Benchmark for rock-salt LuTe (Fm-3m)

Lattice constant a: calculated: DFT (PBEsol) 5.949 Å; DFT (PBE) 6.042 Å | experiment: 5.953 Å (NaCl type, 298 K)
Volume: calculated: revTPSS 26.77 Å³/atom; revPBE 27.93 Å³/atom; PET-OMat-S (machine-learned potential) 27.59 Å³/atom; r2SCAN meta-GGA 27.26 Å³/atom; r²SCAN+D4 26.9 Å³/atom; r²SCAN+rVV10 26.87 Å³/atom; DFT (PBEsol) 26.34 Å³/atom; PBE+D3(BJ) 26.5 Å³/atom; PBE+D3 27.17 Å³/atom; PET-OMAD-S (machine-learned potential) 27.14 Å³/atom; DFT (PBE) 27.57 Å³/atom; PET-MAD-S 1.6 (machine-learned potential) 27.14 Å³/atom | experiment: 26.48 Å³/atom (diffraction)